Calculated properties

With rVV10, we obtain for AlSiTe3 in C2/m, monoclinic (+1.5% biaxial strain parallel to (001)) a lowest optical-branch frequency at the BZ center (negative for an imaginary mode) of 57.93 cm^-1.
With PET-OMat-S (machine-learned potential), we obtain for rock-salt CdO (+1.2% biaxial strain parallel to (001)) (remark: without LO-TO splitting) a maximum zone-center phonon frequency (no LO-TO splitting) of 266 cm^-1. When unstrained CdO (rocksalt, Fm-3m) is measured, the highest zone-centre phonon is 262 cm⁻¹ (infrared measurements).